Calculated properties

FeB-type titanium monoboride, (001) in-plane biaxial strain of +1%
functional: GGA-PBEsol
maximum distance from Ti to its first-shell neighbors: 2.518 Å
strain component in the direction normal to (001): -0.389 %

monoclinic C2 N3 Ti5 (C2/m, #12), (001) in-plane biaxial strain of +1%
functional: r²SCAN
cell parameter a: 9.663 Å
lattice parameter b: 4.310 Å
unit-cell parameter c: 6.777 Å
ρ: 5.114 g/cc
mean nearest-neighbor separation: 2.118 Å
shortest C nearest-neighbour distance: 2.103 Å

CoPtB (Ima2)
functional: r²SCAN
electronic DOS in a window of about ±0.2 eV centered on the Fermi energy: 0.563 states/eV per atom
spin polarization around the Fermi energy: -49.55 %
largest single-site spin moment (m_max): 1.518 μB

Sc2V3Si3 (Amm2)
functional: GGA-PBE
volume per atom: 15.3 A^3/atom

tetragonal O2 Pt1 Zn1 (P4/nmm, #129)
functional: rev-vdW-DF2
remark: doubtful
average electron effective mass: 0.20 m₀

rhombohedral Pt1 Sb1 Te3 (R-3m, #166)
functional: LDA (VWN)
electronic DOS in a window of about ±0.2 eV centered on the Fermi energy: 0.500 states/eV per atom

L12 NbRu3 (Pm-3m), at 2.5 GPa
functional: r2SCAN+rVV10
volume per atom: 14.3 A^3/atom

MgCd2 (Fd-3m), on the lattice of MgZn2
functional: PET-OMAD-S (machine-learned potential)
modulus of rigidity (Hill average): 69.67 GPa
isotropic Young's modulus in the Voigt–Reuss–Hill (VRH) scheme: 189.1 GPa
elastic modulus C11: 277.9 GPa
elastic modulus C12: 190.9 GPa
elastic modulus C44: 95.52 GPa
Poisson's ratio (Hill): 0.357

L12 FeNi3 (Pm-3m, #221)
functional: r²SCAN
volume per atom: 10.9 A^3/atom
experimental value: volume 11.14 Å³/atom (diffraction)

D022 tantalum trialuminide
functional: GGA-PBE
volume per atom: 16.0 A^3/atom
experimental value: volume 15.75 Å³/atom (293 K, diffraction)

cubic Ge1 Ti1 (F-43m, #216)
functional: GW (G0W0@PBE)
remark: doubtful: the step to a band edge, which was taken from another method's bands, may not hold here
computed energy band gap: 0.44 eV

PbMgI4 (R-3m)
functional: r²SCAN
remark: doubtful: it includes the strain energy of another functional's geometry
formation enthalpy: -0.87 eV atom⁻¹

monoclinic lithium metatitanate (Li2TiO3) (C2/c, #15), constrained to the Li2ZrO3 lattice
functional: DFT-LDA
average electron effective mass: 1.10 m₀

tetragonal Li1 Na1 O1 (P4/nmm, #129), (001) in-plane biaxial strain of -1.6%
functional: GGA-PBEsol
minimum optical phonon frequency ω_min at the Γ point (imaginary modes negative): 188.1 cm⁻¹
direction-averaged optical dielectric constant: 2.971

monoclinic O10 Sb1 Ta3 (Pm, #6), +2.25% uniaxial deformation along [010], cell otherwise fixed
functional: GGA-PBE
computed direct band gap: 1.276 eV

orthorhombic Au1 Fe1 Ni1 Pt1 (Pmmm, #47), constrained to the FePtPdNi lattice
functional: r²SCAN
net magnetic moment μ: 1.13 μB/atom

trigonal As3 Ga4 Sb1 (P3m1, #156)
functional: PET-OMat-S (machine-learned potential)
formation enthalpy: -0.25 eV atom⁻¹

monoclinic Cd2 Hg1 Mg1 Te4 (Pm, #6), ε_[010] = -1.5%, uniaxial
functional: GGA-PBEsol
harmonic average of the effective mass of holes over crystal directions: 0.149 m₀
strain energy per atom: 1.000 meV/atom
σ (uniaxial, tension positive): -0.594 GPa

orthorhombic Al3 As2 In1 P2 (Pmm2, #25), ε_[100] = +0.8%, uniaxial
functional: GFN1-xTB (tight binding)
strain energy per atom: 0.310 meV/atom
σ (uniaxial, tension positive): 0.548 GPa

FeB-type TiSi (Pnma), +2.4% biaxial strain in the (001) plane
functional: GGA-PBEsol
computed energy band gap: 0.00 eV
experimental value: unstrained TiSi (Pnma): band gap 0 eV (metallic, no gap)

orthorhombic C1 Hf2 N3 Si1 Ti3 (Imm2, #44)
functional: PET-MAD-S 1.6 (machine-learned potential)
remark: without LO-TO splitting
highest phonon wavenumber at q = 0 (without LO–TO splitting): 642 cm⁻¹

rhombohedral Co1 Ni1 Si4 (R-3m, #166)
functional: MS2
electronic DOS in a window of about ±0.4 eV centered on the Fermi energy: 0.200 states/eV per atom

FePb2TaO6 (C2/m)
functional: GGA-PBEsol
formation enthalpy: -1.82 eV atom⁻¹

trigonal Al1 Ga2 N3 (P3m1, #156)
functional: PBE+D3
computed direct band gap: 2.191 eV
experimental value: Al1 Ga2 N3 (alloy, P63mc): band gap 4.09 eV (film, photoluminescence peak)

rhombohedral N8 Sn3 Zr3 (R3, #146)
functional: DFT-LDA
computed direct band gap: 1.149 eV

orthorhombic Mn1 O9 Pb3 V2 (Cmcm, #63)
functional: PBE+U
cell parameter a: 5.786 Å
lattice parameter b: 10.03 Å
unit-cell parameter c: 14.31 Å

tetragonal Ca2 O6 Sn1 Zr1 (P4/mmm, #123), P = 10 GPa
functional: GGA-PBE
computed direct band gap: 3.530 eV

orthorhombic lanthanum orthoniobate (LaNbO4) (Cmmm, #65)
functional: SevenNet-l3i5 (machine-learned potential)
volume per atom: 15.2 A^3/atom
experimental value: LaNbO4 (C2/c): volume 13.85 Å³/atom (diffraction)

orthorhombic Ge3 O8 Si1 (Cmmm, #65), +1.5% (001) biaxial strain, out-of-plane dimension fixed
functional: r²SCAN
average electron effective mass: 0.29 m₀

tetragonal Fe9 Pd2 Pt1 (P4/mmm, #123), (001) in-plane biaxial strain of -1%
functional: EAM (force field)
strain energy per atom: 0.688 meV/atom
mean in-plane stress σ∥ (positive = tensile): -0.949 GPa

orthorhombic Al1 Cu1 Ta2 (Pmmm, #47)
functional: DFT-LDA
electronic DOS in a window of about ±0.2 eV centered on the Fermi energy: 0.547 states/eV per atom
average Fermi velocity: 4.045 10⁵ m/s

L12 Pt3Al
functional: DFT-LDA
formation enthalpy: -0.72 eV atom⁻¹
experimental value: Pt3Al (P4/mbm): formation enthalpy -280 kJ/mol, or -0.7255 eV/atom (quoted from the de Boer 1988 and Pretorius 1991 compilations)